Task: estimate the GFN1-xTB (tight binding) result for rock-salt TiC [Fm-3m] (+0.8% biaxial strain in the (001) plane).
Answer: cell volume per atom 10 Å^3/atom
Measurements on unstrained TiC (Fm-3m) find a volume of 10.13 Å³/atom (diffraction).

Q: What does LDA give for tetragonal magnesium antimonide (MgSb2) [No. 140]?
A: The E_f is -0.1 eV/atom.

Q: What does PET-OMat-S (machine-learned potential) give for tetragonal BLiO4Sn [No. 82]?
A: The cell volume per atom is 12 Å^3/atom.

Q: What does PBEsol give for fluorite CaF2 (at p = 4 GPa)?
A: The Poisson's ratio from the Hill-averaged bulk and shear moduli is 0.308, the polycrystalline P-wave velocity is 6.990 km/s, the aggregate shear-wave velocity V_S is 3.680 km/s and the θ_D^el is 524.9 K.
Measurements on CaF2 (Fm-3m) at ambient pressure find a longitudinal speed of sound of 6.679 km/s (295.5 K, Hill average of single-crystal constants) and a Debye temperature of 475 K (calorimetric, Debye fit to heat capacity data, heat capacity fit). Measurements on CaF2 (fluorite, Fm-3m) at ambient pressure find a Poisson's ratio of 0.28 and a transverse speed of sound of 3.664 km/s (298 K, Hill average of single-crystal constants, pulse ultrasonic).

Q: What does LDA give for zinc-blende InP [F-43m] (+1.5% biaxial strain in the (001) plane, other dimensions held) (remark: doubtful: the gap is so narrow that the bands may be inverted)?
A: The hole eff. mass (directional harmonic avg.) is 0.054 m0.
Measurements on unstrained InP (F-43m) find a hole mass of 0.64 m_e.

Q: What does PBEsol give for Au2Bi [Fd-3m]?
A: The E_f is -0.1 eV/atom.

Task: estimate the r2SCAN result for B2 CoAl [Pm-3m] (at 10 GPa).
Answer: e-ph coupling constant 0.053 and electron mean free path at 300 K 95.17 nm

Task: estimate the PBEsol result for trigonal CHfNW [No. 156].
Answer: softest optical mode frequency at q = 0 (negative if unstable) 125.0 cm⁻¹

Task: estimate the PET-OMAD-S (machine-learned potential) result for cubic ordered Hf0.75Zr0.25C [No. 221].
Answer: aggregate shear-wave velocity V_S 3.674 km/s and θ_D^el 523.4 K

Q: What does PBEsol give for 3R-CaGe2 [R-3m]?
A: The cell volume per atom is 23 Å^3/atom.

Q: What does GW (G0W0@PBE) give for tetragonal gallium yttrium nitride (GaYN2) [No. 115]?
A: The computed E_g (direct) is 2.501 eV.

Task: estimate the PBE result for CaF2-type Ga2Pt ((110) plane strained biaxially by -2%).
Answer: cell volume per atom 18 Å^3/atom
In experiments on unstrained Ga2Pt (Fm-3m), the volume is 17.21 Å³/atom (diffraction).